We ran DFT-PBE on In₃NiCo₂ (P3̄m1, #164) and found that its density of states within about 0.2 eV of the Fermi energy is 0.504 states/eV per atom, its near-EF spin polarization is -8.57 % and its maximum spin magnetic moment on a single atom is 0.851 μ_B. When CrAuTe₂ (P3̄m1, #164) ((112̄0) plane strained biaxially by -2%) is calculated with DFT-PBE, the magnetization M is 0.80 μB per atom. When ZrPbO₃ (Amm2, #38) ((001) plane strained biaxially by -1%) is calculated with HSE06@PBE, the calculated electronic band gap is 3.68 eV. We ran DFT-PBEsol on Sc2YGa2N5 (R3m) and found that its directionally averaged hole effective mass (harmonic mean) is 0.642 m_0. When Al₂ScLaO₆ (I4̄2m, #121) is calculated with SevenNet-l3i5+D3(BJ) (machine-learned potential), the mean atomic volume is 10.2 Å³ per atom. We ran DFT-PBE on AlTa (Cmmm, #65) and found that its lattice constant a is 3.774 Å, its unit-cell parameter b is 4.218 Å, its lattice constant c is 4.230 Å, its calculated density is 10.26 g/cc and its nearest-neighbor distance averaged over all atoms is 2.830 Å. Experimentally, Cs2O (R-3m) has a smallest direct gap of 2.2 eV (powder, 4.2 K, optical absorption). We ran HSE06@PBE on Cs2O (P63/mmc) and found that its calculated smallest direct gap is 2.532 eV. When Hf2SnPtS8 (P2/m) is calculated with PET-OMAD-S+D3(BJ) (machine-learned potential) (remark: without LO-TO splitting), the maximum zone-center phonon frequency (no LO-TO splitting) is 336 cm⁻¹. We ran GFN1-xTB (tight binding) on ScGa₃O₆ (Cm, #8) (-3.6% biaxial strain in (001), no Poisson relaxation) and found that its ΔE vs. the undeformed cell is 25.91 meV atom⁻¹ and its average of the two in-plane principal stresses (tension taken as positive) is -11.53 GPa. When Sn₇Si₅ (P3m1, #156) is calculated with DFT-PBEsol, the mean atomic volume is 28.0 Å³ per atom. When TiHfPb₂O₆ (P4/mmm, #123) is calculated with DFT-PBE (remark: without LO-TO splitting), the maximum zone-center phonon frequency (no LO-TO splitting) is 715 cm⁻¹. We ran DFT (LDA) on BiLaNaI (P4/mmm, #123) and found that its K0 is 38 GPa. We ran RPBE on NaCsCl₂ (R3̄m, #166) and found that its formation energy per atom is -1.80 eV atom⁻¹. As measured, NaCl (NaCl structure, Fm-3m) has a band gap of 8.6 eV. When CsCl-type NaCl is calculated with HSE06@PBE, the calculated electronic band gap is 5.21 eV. Experiment gives unstrained NbKO3 (P4mm) a volume of 12.98 Å³/atom (diffraction). We ran DFT-PBEsol on cubic NbKO₃ ((001) plane strained biaxially by +0.75%) and found that its mean atomic volume is 12.8 Å³ per atom. We ran DFT-PBEsol on SiO₂ (I4₁/amd, #141) (external pressure of 9 GPa) and found that its H − H(P3121) is -55.74 meV atom⁻¹. We ran MACE-MPA-0 (machine-learned potential) on Pd₄PtCo₄Fe₃ (Pmm2, #25) ((010) plane strained biaxially by -0.75%) and found that its mean atomic volume is 13.3 Å³ per atom. When AlSc₂Y₃N₆ (P3m1, #156) ((0001) plane strained biaxially by -3%) is calculated with MACE-MPA-0 (machine-learned potential), the mean atomic volume is 12.1 Å³ per atom. When Pd₄Pt (R3̄m, #166) (+2% uniaxial strain parallel to [0001]) is calculated with DFT-PBEsol, the mean atomic volume is 14.7 Å³ per atom. When Zn₄Se₃Te (Cm, #8) is calculated with DFT (LDA), the directionally averaged hole effective mass (harmonic mean) is 0.232 m_0. We ran DFT-PBEsol on a nanosheet of NbYSe₆ (remark: doubtful) and found that its E_vac − EF is 5.52 eV. We ran DFT (LDA) on TiSiC₂ (P3m1, #156) (remark: doubtful) and found that its me* is 0.77 m_0. We ran DFT-r2SCAN on SnSi₁₁ (P3m1, #156) and found that its mean atomic volume is 21.2 Å³ per atom. When GaCoCr₂ (Fm3̄m, #225) is calculated with DFT-r2SCAN, the calculated electronic band gap is 0.00 eV. When MgCd2Zn3O6 (Cm) (-1.5% uniaxial strain along [001]) is calculated with DFT-PBEsol, the mean atomic volume is 13.2 Å³ per atom. When TaPb₂ScO₆ (Pmm2, #25) (+2% biaxial strain in (001), no Poisson relaxation) is calculated with DFT-PBEsol, the calculated smallest direct gap is 2.567 eV. We ran DFT-PBEsol on SrLi₄N₂ (I4₁/amd, #141) ((001) plane strained biaxially by -0.5%) and found that its calculated electronic band gap is 1.00 eV. When Ge₂ScGaTe₅ (P3m1, #156) is calculated with DFT-r2SCAN, the density of states within about 0.2 eV of the Fermi energy is 0.336 states/eV per atom. We ran DFT-r2SCAN on chalcopyrite ZnGeP₂ and found that its single-crystal elastic constant C13 is 59.51 GPa, its single-crystal elastic constant C33 is 135.5 GPa, its single-crystal elastic constant C44 is 71.17 GPa, its Poisson's ratio (Hill) is 0.231, its vL (polycrystal) is 6.158 km s⁻¹ and its shear sound speed (polycrystalline) is 3.643 km s⁻¹. Experiment gives unstrained InP (F-43m) a volume of 25.41 Å³/atom (diffraction). When WZ InP ((0001) plane strained biaxially by +1%) is calculated with Vashishta (force field), the mean atomic volume is 26.2 Å³ per atom. We ran r2SCAN+rVV10 on a nanosheet of BAs and found that its CBM depth below vacuum is 4.12 eV. We ran DFT-PBEsol on Cs2CaCl4 (I4/mmm) and found that its formation energy per atom is -2.27 eV atom⁻¹.